In the lab, MgCr2O4 (Fd-3m) shows a volume of 10.32 Å³/atom (293 K, diffraction). magnesiochromite (MgCr2O4) was studied in PBEsol (remark: not the ground state), where its volume equals 10 Å^3/atom. ZrIr4Zn (F-43m) was studied in MACE-MPA-0 (machine-learned potential), where its volume equals 16 Å^3/atom. Measurements on Sc2Ni2Sn (P4/mbm) find a volume of 17.00 Å³/atom (diffraction). Sc2Ni2Sn (P4/mbm) was studied in PBE, where its volume equals 17 Å^3/atom. Within PBEsol, TaNiIn2 (I4/mmm) is found to have a volume of 17 Å^3/atom. Within r2SCAN, CdZnS2 (P-4m2) is found to have a volume of 22 Å^3/atom. Within PBEsol+D3(BJ), InAlPSb (Pmm2) (uniaxial strain ∥ [001]: +2.4%) is found to have a volume of 26 Å^3/atom. Within PBE+U, Eu2YMn (Pnma) is found to have a volume of 33 Å^3/atom. ZrHfO4 (P21/m) was studied in PBEsol, where its volume equals 11 Å^3/atom. LuScAuGa (F-43m) was studied in LDA, where its volume equals 19 Å^3/atom. Within PBEsol, AgIn (P4/mmm) (started as P4/mmm) is found to have a volume of 20 Å^3/atom. In2TlScCl6 (Fm-3m) (under an applied pressure of 8 GPa) was studied in PBEsol, where its volume equals 26 Å^3/atom. PdCrAsO4 (C2/c) was studied in PBE+U, where its volume equals 17 Å^3/atom. Within PBE+D3(BJ), TiMo2ReS8 (Pmm2) ((010)-plane biaxial strain: +0.5%) is found to have a volume of 17 Å^3/atom. In experiments on unstrained VSn2 (Fddd), the volume is 20.24 Å³/atom (diffraction). VSn2 (Fddd) (+1.6% uniaxial strain along [010]) was studied in PBEsol, where its volume equals 20 Å^3/atom. When unstrained WSi2 (I4/mmm) is measured, the volume is 13.48 Å³/atom (diffraction). tetragonal WSi2 ((100)-plane biaxial strain: -2.25%) was studied in AM05, where its volume equals 13 Å^3/atom. When unstrained NiSi (Pnma) is measured, the volume is 12.15 Å³/atom (diffraction). Within LDA, NiSi (Pmmn) ((010)-plane biaxial strain: +2.4%) is found to have a volume of 11 Å^3/atom. Within PBE+D3, CuPt-ordered Ga0.5Al0.5As is found to have a volume of 23 Å^3/atom. ordered Mg0.5Zn0.5O (Cm) (uniaxial strain ∥ [001]: +4.5%) was studied in rigid-ion Morse (force field), where its volume equals 12 Å^3/atom. Within PBE, CrFeCoSi (F-43m) (under an applied pressure of 20 GPa) is found to have a volume of 10 Å^3/atom. SnGe2Se3 (C2/m) was studied in PBE, where its volume equals 24 Å^3/atom. As measured, unstrained ScN (Fm-3m) has a volume of 11.39 Å³/atom (diffraction). Within RPBE, rocksalt ScN (uniaxial strain ∥ [110]: -1.2%) is found to have a volume of 12 Å^3/atom. Within PET-MAD-S 1.6+D3(BJ) (machine-learned potential), BiSb3SeTe5 (Cm) ((001)-plane biaxial strain: -1%) is found to have a volume of 32 Å^3/atom. defect chalcopyrite ZnGa2Se4 ((001)-plane biaxial strain: +2%) was studied in PET-OMat-S+D3(BJ) (machine-learned potential), where its volume equals 24 Å^3/atom. Within r2SCAN+D3(BJ), NbWS4 (Cm) (uniaxial strain ∥ [010]: -4.5%) is found to have a volume of 18 Å^3/atom.